{"formula": "Ca3BO3As", "sg": "P6_3/mmc, no. 194", "xc": "r2SCAN", "frequency ω of the strongest infrared-active mode [cm-1]": 1298, "IR intensity of the most intense mode [km/mol]": 2949, "total infrared absorption intensity [km/mol]": 5975, "highest polar LO phonon frequency [cm-1]": 1342}
{"formula": "Mo2WTe2Se4", "sg": "P3m1, no. 156", "xc": "r2SCAN+rVV10", "minimum molybdenum–selenium bond distance d_min [Å]": 2.54, "minimum tungsten–selenium bond distance d_min [Å]": 2.55, "minimum molybdenum–tellurium bond distance d_min [Å]": 2.69}
{"formula": "PO2F", "sg": "P2_12_12_1, no. 19", "xc": "r2SCAN", "Kurtz–Perry effective second-harmonic generation coefficient dKP [pm/V]": 0.06, "maximum SHG coefficient d for parallel pump and harmonic polarizations [pm/V]": 0.08, "nonlinear optical Miller delta δM [pm/V]": 0.025}
{"formula": "Sr5OSe4", "sg": "I4", "xc": "r2SCAN+rVV10", "remark": "without LO-TO splitting", "ω_max(Γ) [cm-1]": 293}
{"formula": "Ca2TeO5", "sg": "C2/c, no. 15", "xc": "r2SCAN", "highest polar LO phonon frequency [cm-1]": 786}
{"formula": "olivine FeLiAsO4", "sg": "Pnma, no. 62", "xc": "r2SCAN+U", "average phonon frequency of the Li atoms [cm-1]": 302, "average phonon frequency of the Fe atoms [cm-1]": 201, "average phonon frequency of the As atoms [cm-1]": 327, "average phonon frequency of the O atoms [cm-1]": 453}
{"formula": "monoclinic TaLaO4", "sg": "P2_1/c, no. 14", "xc": "r2SCAN", "ε_inf": 4.73, "ε_ion": 58.5, "refractive index n": 2.17, "double refraction": 0.051, "below-gap reflectance": 0.137, "electronic dipole polarizability [Å³ per formula unit]": 10.8, "expt.": "electronic permittivity = 4.63 (monoclinic P21/c, ceramic, 300 K, infrared reflectivity fit)"}
{"formula": "barium monoferrite (Fe2BaS4)", "xc": "r2SCAN", "remark": "has imaginary modes", "frequency of the most unstable phonon mode [cm-1]": -27, "highest lattice vibrational frequency [cm-1]": 404}
{"formula": "Sn2S3", "sg": "P2_1/m, no. 11", "case": "absolute temperature 300 K", "xc": "r2SCAN+rVV10", "median speed of heat-carrying phonons along the highest-κ direction [km/s]": 1.7, "median lifetime of the phonons responsible for heat conduction along the easiest heat-flow direction [ps]": 7.6}
{"formula": "Sr2FeSbO6", "sg": "P21/c", "xc": "r2SCAN+U", "√⟨u_a²⟩ of Sb at 298 K [Å]": 0.051, "root-mean-square displacement of antimony atoms along b at 298 K [Å]": 0.051, "square root of the c-axis mean-square displacement (MSD) of Sb at 298 K [Å]": 0.051, "√⟨u_a²⟩ of O at 298 K [Å]": 0.088, "root-mean-square displacement of oxygen atoms along b at 298 K [Å]": 0.094, "square root of the c-axis mean-square displacement (MSD) of O at 298 K [Å]": 0.089}
{"formula": "Pd2La2AsPO2", "sg": "P4mm, no. 99", "case": "absolute temperature 300 K", "xc": "r2SCAN", "median heat-carrier MFP [nm]": 14, "median group velocity of heat-carrying phonons [km/s]": 2.2, "κ-weighted median phonon relaxation time [ps]": 8.0}
{"formula": "ordered In0.5GaAl0.5O3", "sg": "C2/c, no. 15", "case": "conduction electrons", "xc": "r2SCAN + spin-orbit coupling", "absolute Seebeck coefficient S(T = 900 K) at doping level N = 1e+18 cm⁻³ [μV/K]": -479, "absolute Seebeck coefficient S(T = 900 K) at doping level N = 1e+19 cm⁻³ [μV/K]": -284, "absolute Seebeck coefficient S(T = 900 K) at doping level N = 1e+20 cm⁻³ [μV/K]": -115}
{"formula": "TiS2", "sg": "R-3m, no. 166", "case": "holes", "xc": "r2SCAN + spin-orbit coupling", "remark": "The undoped crystal's own electrons and holes change the coefficient by 10 μV/K or more up to 10¹⁹ per cm³ at 300 K, up to 10²⁰ at 600 K and up to 10²⁰ at 900 K, and the second set's often at heavier doping and lower temperature too. Those values hang on the gap, and on giving electrons and holes the same relaxation time. r2SCAN usually makes a gap too narrow. HSE06 gives these bands a gap of 0.61 eV", "absolute Seebeck coefficient S(T = 600 K) at doping level N = 1e+18 cm⁻³ [μV/K]": 89, "absolute Seebeck coefficient S(T = 600 K) at doping level N = 1e+19 cm⁻³ [μV/K]": 124, "absolute Seebeck coefficient S(T = 600 K) at doping level N = 1e+20 cm⁻³ [μV/K]": 162, "absolute Seebeck coefficient S(T = 600 K) at doping level N = 1e+21 cm⁻³ [μV/K]": 64}
{"formula": "GaSiAsSe", "sg": "P3m1, no. 156", "case": "absolute temperature 300 K", "xc": "r2SCAN+rVV10", "median heat-carrier MFP [nm]": 150, "median group velocity of heat-carrying phonons [km/s]": 2.5, "κ-weighted median phonon relaxation time [ps]": 48}
{"formula": "AlPt2Hf2Sb", "sg": "I-42d, no. 122", "xc": "r2SCAN", "highest polar LO phonon frequency [cm-1]": 292}
{"formula": "BaZrN2", "sg": "P4/nmm", "case": "holes", "xc": "r2SCAN + spin-orbit coupling", "absolute Seebeck coefficient S(T = 600 K) at doping level N = 1e+18 cm⁻³ [μV/K]": 661, "absolute Seebeck coefficient S(T = 600 K) at doping level N = 1e+19 cm⁻³ [μV/K]": 464, "absolute Seebeck coefficient S(T = 600 K) at doping level N = 1e+20 cm⁻³ [μV/K]": 282, "absolute Seebeck coefficient S(T = 600 K) at doping level N = 1e+21 cm⁻³ [μV/K]": 146}
{"formula": "RuO5S", "sg": "C2/c, no. 15", "xc": "HSE06", "ε_inf": 9.14, "refractive index n": 3.02, "double refraction": 2.596, "below-gap reflectance": 0.253, "electronic dipole polarizability [Å³ per formula unit]": 14.0}
{"formula": "Sm2MoO6", "sg": "C2/c", "case": "at 300 K", "xc": "r2SCAN", "50% thermal conductivity accumulation frequency [cm-1]": 52, "90% thermal conductivity accumulation frequency [cm-1]": 166}
{"formula": "Sr-åkermanite (MgSr2Si2O7)", "xc": "r2SCAN", "highest lattice vibrational frequency [cm-1]": 1076, "highest LO phonon frequency at Γ [cm-1]": 1076, "mean vibrational frequency [cm-1]": 431, "Debye temperature from the first moment of the phonon density of states [K]": 827, "max. phononic bandgap width [cm-1]": 172, "phonon zero-point energy EZP [meV/atom]": 80.1}
{"formula": "Sc8Te", "sg": "P-62m, no. 189", "xc": "r2SCAN", "plasma frequency along the a axis [eV]": 1.2, "ħω_p,c [eV]": 3.8}
{"formula": "TiBi2O5", "sg": "Cmc2_1, no. 36", "xc": "r2SCAN", "remark": "signs depend on the cell's orientation", "second-order non-linear optical coefficient d32 [pm/V]": -3.26, "second-order non-linear optical coefficient d33 [pm/V]": 3.16, "second-order non-linear optical coefficient d31 [pm/V]": -2.52}
{"formula": "WZ AlAs", "case": "holes", "xc": "r2SCAN + spin-orbit coupling", "peak τ-scaled power factor σS²/τ at room temperature under the constraint abs(S) ≥ 100 μV K⁻¹ [×10¹⁰ W/(m K² s)]": 5.3, "peak τ-scaled power factor σS²/τ at 600 K under the constraint abs(S) ≥ 100 μV K⁻¹ [×10¹⁰ W/(m K² s)]": 18}
{"formula": "Mo2LuFrO8", "sg": "P-3m1, no. 164", "xc": "r2SCAN+U", "average self-force constant of Fr [N/m]": 26, "average self-force constant of Lu [N/m]": 236, "average self-force constant of Mo [N/m]": 1000, "average self-force constant of O [N/m]": 259}
{"formula": "SnSiP3", "sg": "Pnma, no. 62", "xc": "HSE06 + spin-orbit coupling", "Seebeck coefficient Sa of the undoped material at room temperature [μV/K]": 6, "Seebeck coefficient Sa of the undoped material at 600 K [μV/K]": 10, "Seebeck coefficient Sa of the undoped material at 900 K [μV/K]": 13, "intrinsic Sbb(300 K) [μV/K]": -3, "intrinsic Sbb(600 K) [μV/K]": -6, "intrinsic Sbb(900 K) [μV/K]": -10}
{"formula": "ZnCu2SiTe3S", "sg": "Cm, no. 8", "case": "conduction electrons", "xc": "HSE06 + spin-orbit coupling", "absolute Seebeck coefficient S(T = 600 K) at doping level N = 1e+18 cm⁻³ [μV/K]": -431, "absolute Seebeck coefficient S(T = 600 K) at doping level N = 1e+19 cm⁻³ [μV/K]": -243, "absolute Seebeck coefficient S(T = 600 K) at doping level N = 1e+20 cm⁻³ [μV/K]": -108}
{"formula": "SrZrSi2O7", "sg": "C2", "xc": "r2SCAN", "remark": "signs depend on the cell's orientation", "piezoelectric polarisation per unit strain, e14 [C/m2]": 0.47, "piezoelectric polarisation per unit strain, e16 [C/m2]": 0.55, "piezoelectric polarisation per unit strain, e21 [C/m2]": -0.01, "piezoelectric polarisation per unit strain, e22 [C/m2]": -0.18, "piezoelectric polarisation per unit strain, e23 [C/m2]": -0.29, "piezoelectric polarisation per unit strain, e25 [C/m2]": 0.02}
{"formula": "zeolite ABW-type LiZnAsO4·H2O", "xc": "r2SCAN", "ε_inf": 2.64, "ε_ion": 4.42, "refractive index n": 1.62, "double refraction": 0.036, "below-gap reflectance": 0.057, "electronic dipole polarizability [Å³ per formula unit]": 9.75}
{"formula": "LuRhAl", "sg": "Pnma", "xc": "r2SCAN", "resistivity temperature coefficient α at room temperature [% per K]": 0.35, "resistivity ρ at T = 77 K [μΩ cm]": 7.2, "8 nm wire resistivity at room temperature along the best of three axes [μΩ cm]": 34, "current-weighted carrier mean free path ℓ (300 K) [nm]": 5.1, "Drude scattering time τ at room temperature [fs]": 8.5, "electronic thermal conductivity LσT at room temperature (Wiedemann–Franz) [W/m-K]": 19}
{"formula": "CuBSeS", "sg": "Cc, no. 9", "xc": "r2SCAN", "remark": "signs depend on the cell's orientation", "piezoelectric polarisation per unit strain, e11 [C/m2]": -0.14, "piezoelectric polarisation per unit strain, e12 [C/m2]": -0.03, "piezoelectric polarisation per unit strain, e13 [C/m2]": 0.01, "piezoelectric polarisation per unit strain, e15 [C/m2]": 0.04, "piezoelectric polarisation per unit strain, e24 [C/m2]": -0.03, "piezoelectric polarisation per unit strain, e26 [C/m2]": 0.04}
{"formula": "SrBr2·H2O", "sg": "Pnma, no. 62", "xc": "r2SCAN", "vibrational free energy at 50 K [meV/atom]": 121, "vibrational free energy at 100 K [meV/atom]": 116, "vibrational free energy at 200 K [meV/atom]": 97, "vibrational free energy at 298 K [meV/atom]": 70, "vibrational free energy at 600 K [meV/atom]": -49, "vibrational free energy at 1000 K [meV/atom]": -256}
{"formula": "Ag2S", "sg": "P2_12_12_1, no. 19", "case": "conduction electrons", "xc": "HSE06 + spin-orbit coupling", "peak τ-scaled power factor σS²/τ at 900 K under the constraint abs(S) ≥ 100 μV K⁻¹ [×10¹⁰ W/(m K² s)]": 7.1}
{"formula": "GeAs2O7", "sg": "P-1, no. 2", "case": "absolute temperature 600 K", "xc": "r2SCAN", "third-order anharmonic force in classically sampled thermal configurations as a percent of the harmonic force": 20, "four-phonon scattering as a percentage of all scattering of heat-carrying phonons": 24, "percentage contribution of tunneling to thermal conductivity": 17}